Simulation summary

Compound  Space group  Functional  Atomic volume [Å^3/atom]  experiment
rhombohedral Ba2O6PoTi  R3m, No. 160  HSE06  15  -
rhombohedral BaF6Pb  R-3m, No. 166  PBE0  16  volume = 15.08 Å³/atom (diffraction)